Simulation summary

tetragonal SrBaZr2O6 [P4/mmm]; rigid-ion Morse (force field); volume 14.6 Å³ per atom
tetragonal ordered Ta0.5Nb0.5Te4 [P422]; PET-MAD-S 1.6 (machine-learned potential); volume 30.4 Å³ per atom
tetragonal HfZrSi2O8 [I-4m2]; PBEsol; volume 10.8 Å³ per atom
In2AlPAs2 [Cm]; LDA; volume 24.6 Å³ per atom
tetragonal ordered Sn0.5Si0.5C [P-4m2]; PBEsol; volume 13.1 Å³ per atom
triclinic Ga4AlAsPSb3 [P1]; PET-MAD-S 1.6+D3(BJ) (machine-learned potential); volume 25.3 Å³ per atom
tetragonal Ba3SnO5 [I4/mcm]; rigid-ion Morse (force field); volume 18.7 Å³ per atom
monoclinic SnGeBi3SbTe8 [Cm]; PBE+D3(BJ); volume 32.1 Å³ per atom
monoclinic CSi3 [Cm]; PBEsol; volume 14.3 Å³ per atom
rhombohedral ordered Sc0.75In0.25N [R-3m]; PET-OMAD-S (machine-learned potential); volume 11.5 Å³ per atom
Cd2SSe [P3m1]; PBE; volume 27.7 Å³ per atom
tetragonal Ni4FePt3 [I4/mmm]; PBEsol; volume 12.5 Å³ per atom
hexagonal KCoNiIn9 [P-6m2]; PBEsol; volume 23.0 Å³ per atom
cubic GeC2N4 [Pn-3m]; PBE; volume 23.5 Å³ per atom
orthorhombic Ni3CuAl4 [Cmmm]; PBEsol; volume 12.0 Å³ per atom
triclinic In5GaAs4N2 [P1]; LDA; volume 21.9 Å³ per atom
cubic SnPb3S4 [Pm-3m]; PBEsol; volume 25.2 Å³ per atom
zinc-blende indium(III) antimonide; PBE; volume 36.5 Å³ per atom [lab value: volume = 33.85 Å³/atom (diffraction)]
monoclinic Ga3AlInAsSb4 [Cm]; r2SCAN; volume 28.7 Å³ per atom
zinc-blende aluminum nitride; r2SCAN; volume 10.4 Å³ per atom [lab value: AlN (P63mc): volume = 10.43 Å³/atom (diffraction)]
MnP-type tungsten phosphide; PBEsol; volume 14.3 Å³ per atom [lab value: volume = 14.39 Å³/atom (diffraction)]
HfTi2 [C2/m]; PET-OMat-S (machine-learned potential); volume 19.1 Å³ per atom
monoclinic LaYO3 (lanthanum yttrium oxide) [C2/m]; MACE-MPA-0+D3(BJ) (machine-learned potential); volume 14.9 Å³ per atom
HfSnSe4 [P2/m]; rev-vdW-DF2; volume 25.9 Å³ per atom